Simulation summary

## triclinic ZnPSe₂S (space group No. 2)
rVV10 results
formation energy from the elements: -0.3 eV/atom

## tetragonal PdAl₄Si (space group No. 141)
mBEEF results
remark: doubtful: it includes the strain energy of another functional's geometry
formation energy from the elements: -0.4 eV/atom

## Sc4RuCo (space group I422)
r2SCAN meta-GGA results
formation energy from the elements: -0.3 eV/atom

## tetragonal SrNiSnN (space group No. 129)
DFT-LDA results
remark: doubtful: it includes the strain energy of another functional's geometry
formation energy from the elements: -0.5 eV/atom

## monoclinic HfSnO₄ (space group No. 12)
DFT (PBEsol) results
remark: doubtful: it includes the strain energy of another functional's geometry
formation energy from the elements: -2.5 eV/atom

## triclinic Cs₂RbK₃TeS₂Se₃ (space group No. 1)
DFT-LDA results
formation energy from the elements: -1.1 eV/atom

## tetragonal KLaF₄ (space group No. 123)
r2SCAN meta-GGA results
formation energy from the elements: -4.0 eV/atom

## monoclinic Mg₆SSe₂Te₃ (space group No. 6)
AM05 results
remark: doubtful: it includes the strain energy of another functional's geometry
formation energy from the elements: -1.0 eV/atom

## Ti2GeN (space group R-3m)
DFT (PBEsol) results
formation energy from the elements: -1.3 eV/atom

## tetragonal Ni₂RhAl (space group No. 123)
r2SCAN meta-GGA results
formation energy from the elements: -0.5 eV/atom

## rhombohedral NiO (space group No. 166)
DFT (PBEsol) results
formation energy from the elements: -0.6 eV/atom
observed: formation enthalpy = -239.7 kJ/mol (powder, 298 K, experimental value from Kubaschewski's thermochemical tables)

## TiPtRhZn (space group I-4m2)
RPA@r2SCAN results
formation energy from the elements: -0.8 eV/atom

## trigonal Sn₂S₂SeTe (space group No. 156)
r2SCAN+rVV10+SOC results
formation energy from the elements: -0.4 eV/atom

## tetragonal La₂AsTe (space group No. 123)
MS0 results
formation energy from the elements: -1.7 eV/atom

## orthorhombic Y₂Sc₂InN₅ (space group No. 71)
PET-OMAD-S (machine-learned potential) results
formation energy from the elements: -1.5 eV/atom

## rhombohedral Ba₂OsBiO₆ (space group No. 148)
vdW-DF2 results
remark: not the ground state
formation energy from the elements: -2.2 eV/atom

## trigonal CaLuNi₂As₂ (space group No. 164)
MS1 results
remark: doubtful: it includes the strain energy of another functional's geometry
formation energy from the elements: -0.9 eV/atom

## monoclinic SnSbAs₂ (space group No. 8)
DFT-LDA results
formation energy from the elements: 0.0 eV/atom

## Ca2Al2O5 (space group Ima2)
HSE06 hybrid DFT results
formation energy from the elements: -3.1 eV/atom
observed: Ca2Al2O5 (phase not stated): formation enthalpy = -704 kcal/mol (298 K)

## Rb2Li2Cd2Se3S (space group C2)
r2SCAN meta-GGA results
formation energy from the elements: -1.2 eV/atom

## rhombohedral IrNi₂Ge₄ (space group No. 166)
MACE-MPA-0 (machine-learned potential) results
formation energy from the elements: -0.2 eV/atom

## cubic LiYAuIn (space group No. 216)
r2SCAN meta-GGA results
formation energy from the elements: -0.7 eV/atom

## YSc2Ga2N5 (space group R-3m)
PET-OMAD-S (machine-learned potential) results
formation energy from the elements: -1.2 eV/atom

## tetragonal BaCu₂P₄ (space group No. 139)
PET-OMat-S (machine-learned potential) results
formation energy from the elements: -0.5 eV/atom

## tetragonal Mg₂ZnY₂Mn (space group No. 107)
PET-OMat-S (machine-learned potential) results
formation energy from the elements: 0.0 eV/atom

## orthorhombic TiV₂TaSi₄ (space group No. 25)
r2SCAN meta-GGA results
formation energy from the elements: -0.3 eV/atom

## monoclinic Al₂SSeTe (space group No. 8)
PET-OMat-S+D3(BJ) (machine-learned potential) results
formation energy from the elements: -0.7 eV/atom

## tetragonal RuRh₂Al₃ (space group No. 123)
MS-PBEl results
formation energy from the elements: -1.1 eV/atom

## monoclinic Sc₆Pt₄AlGa (space group No. 12)
r2SCAN meta-GGA results
formation energy from the elements: -1.1 eV/atom

## orthorhombic BaBiO₂I (space group No. 63)
MACE-MPA-0 (machine-learned potential) results
formation energy from the elements: -2.0 eV/atom

## orthorhombic LaAu₂Pt₃ (space group No. 65)
DFT-LDA results
formation energy from the elements: -0.6 eV/atom

## HfZrZnIn (space group P4mm)
DFT-LDA results
formation energy from the elements: -0.3 eV/atom